First-principles data

r2SCAN, Reuss's bound at 300 K gives cubic Sr4Os6O19 (I23, #197) a bulk modulus in the Reuss approximation at T = 300 K from the r2SCAN meta-GGA of 130.9 GPa.
r2SCAN, Reuss's bound at 300 K gives WC-type VN (P-6m2, #187) a bulk modulus in the Reuss approximation at T = 300 K from the r2SCAN meta-GGA of 341.5 GPa. Experimentally, VN (Fm-3m) has a bulk modulus of 267.7 GPa (film, from elastic constants measured by line-focus acoustic microscopy).
r2SCAN, Reuss's bound at 300 K predicts that orthorhombic TiMoB2 (Amm2, #38) has a bulk modulus in the Reuss approximation at T = 300 K from the r2SCAN meta-GGA of 265.9 GPa.
r2SCAN, Reuss's bound at 300 K predicts that Gd3YO6 (R-3) has a bulk modulus in the Reuss approximation at T = 300 K from the r2SCAN meta-GGA of 138.1 GPa.
r2SCAN+rVV10, Reuss's bound at 300 K predicts that rhombohedral Bi3Sb (R3m, #160) has a bulk modulus in the Reuss approximation at T = 300 K from the r2SCAN meta-GGA of 29.2 GPa.
r2SCAN, Reuss's bound at 300 K predicts that zinc-blende AlP (F-43m, #216) has a bulk modulus in the Reuss approximation at T = 300 K from the r2SCAN meta-GGA of 88.7 GPa. In the lab, it shows a bulk modulus of 95 GPa.
r2SCAN, Reuss's bound at 300 K predicts that Y3Ga5O12 (Ia-3d) has a bulk modulus in the Reuss approximation at T = 300 K from the r2SCAN meta-GGA of 168.5 GPa. When it is measured, the bulk modulus is 175 GPa (garnet, single crystal, from measured elastic constants, Brillouin scattering).
r2SCAN, Reuss's bound at 300 K predicts that triclinic Mg2V2O7 (P-1, #2) has a bulk modulus in the Reuss approximation at T = 300 K from the r2SCAN meta-GGA of 74.3 GPa.
r2SCAN, Reuss's bound at 300 K predicts that β-Ga2O3 (C2/m, #12) has a bulk modulus in the Reuss approximation at T = 300 K from the r2SCAN meta-GGA of 176.0 GPa. When it is measured, the bulk modulus is 185 GPa (β, Voigt average from measured single-crystal stiffnesses).
r2SCAN, Reuss's bound at 300 K gives trigonal MnCo3Ge2 (P-3m1, #164) a bulk modulus in the Reuss approximation at T = 300 K from the r2SCAN meta-GGA of 176.0 GPa.
r2SCAN, Reuss's bound at 300 K predicts that Cu2NiSnO4 (P2/m) has a bulk modulus in the Reuss approximation at T = 300 K from the r2SCAN meta-GGA of 133.9 GPa.
r2SCAN, Reuss's bound at 300 K predicts that tetragonal Ti2MoCu (P4/mmm, #123) has a bulk modulus in the Reuss approximation at T = 300 K from the r2SCAN meta-GGA of 145.8 GPa.
r2SCAN+rVV10, Reuss's bound at 300 K gives monoclinic RbGeH (P2_1/m, #11) a bulk modulus in the Reuss approximation at T = 300 K from the r2SCAN meta-GGA of 15.4 GPa.
r2SCAN+rVV10, Reuss's bound at 300 K gives NiAs-type TiSb a bulk modulus in the Reuss approximation at T = 300 K from the r2SCAN meta-GGA of 92.6 GPa.
r2SCAN, Reuss's bound at 300 K gives Cu2AlS3 (Cc) a bulk modulus in the Reuss approximation at T = 300 K from the r2SCAN meta-GGA of 82.5 GPa.
r2SCAN, Reuss's bound at 300 K predicts that chalcopyrite-type ZnSiP2 has a bulk modulus in the Reuss approximation at T = 300 K from the r2SCAN meta-GGA of 91.1 GPa. Measurements on it find a bulk modulus of 97.5 GPa (powder).
r2SCAN, Reuss's bound at 300 K gives triclinic Ni8GeSi7 (P-1, #2) a bulk modulus in the Reuss approximation at T = 300 K from the r2SCAN meta-GGA of 166.4 GPa.
r2SCAN, Reuss's bound at 300 K gives Cr4GeSe8 (F-43m) a bulk modulus in the Reuss approximation at T = 300 K from the r2SCAN meta-GGA of 51.1 GPa.
r2SCAN+rVV10, Reuss's bound at 300 K gives orthorhombic Na2PtS2 (Cmc2_1, #36) a bulk modulus in the Reuss approximation at T = 300 K from the r2SCAN meta-GGA of 40.8 GPa.
r2SCAN, Reuss's bound at 300 K predicts that tetragonal Sc3Te4 (I4/mmm, #139) has a bulk modulus in the Reuss approximation at T = 300 K from the r2SCAN meta-GGA of 52.5 GPa.
r2SCAN, Reuss's bound at 300 K predicts that tetragonal Sm5Ir2Bi (I4/mcm, #140) has a bulk modulus in the Reuss approximation at T = 300 K from the r2SCAN meta-GGA of 53.3 GPa.
r2SCAN, Reuss's bound at 300 K gives monoclinic Ga3AlN4 (Pm, #6) a bulk modulus in the Reuss approximation at T = 300 K from the r2SCAN meta-GGA of 194.8 GPa.
r2SCAN, Reuss's bound at 300 K gives ZrTiN (I41md) a bulk modulus in the Reuss approximation at T = 300 K from the r2SCAN meta-GGA of 167.3 GPa.
r2SCAN, Reuss's bound at 300 K gives beta-Sr2GeN2 a bulk modulus in the Reuss approximation at T = 300 K from the r2SCAN meta-GGA of 62.6 GPa.